Calculated properties

ordered PtSi0.25Ge0.75 (Pm, no. 6), (100) in-plane biaxial strain of -1% by PBEsol => mean atomic volume 15.7 Å3/atom
K2MgC2O6 (R-3m, no. 166) by LDA+U => mean atomic volume 11.3 Å3/atom
cubic perovskite BaZrO3 by LDA => mean atomic volume 14.4 Å3/atom [experiment: volume 14.73 Å³/atom (diffraction)]
InAlB2As4 (R3m) by PET-MAD-S 1.6 (machine-learned potential) => mean atomic volume 19.3 Å3/atom
Ti3Nb3C4 (P-3m1, no. 164), under 5 GPa by r2SCAN => mean atomic volume 12.5 Å3/atom
DyNbS4 (I-4m2, no. 119), under 2 GPa by MACE-MPA-0 (machine-learned potential) => mean atomic volume 24.5 Å3/atom
In2GaAlO6 (P-6m2) by PBEsol => mean atomic volume 11.3 Å3/atom
In2GaP3 (Imm2, no. 44) by r2SCAN => mean atomic volume 23.8 Å3/atom
ordered Cd0.75Zn0.25Se (P2_1, no. 4) by r2SCAN => mean atomic volume 27.2 Å3/atom
Pb2SnSeTe2 (Cm, no. 8), (100) in-plane biaxial strain of -1.5% by MACE-MPA-0 (machine-learned potential) => mean atomic volume 32.5 Å3/atom
CaMg (Imma) by MACE-MPA-0 (machine-learned potential) => mean atomic volume 31.8 Å3/atom
WTi3C4 (R-3m, no. 166), (0001) in-plane biaxial strain of +1% by PET-OMat-S (machine-learned potential) => mean atomic volume 10.4 Å3/atom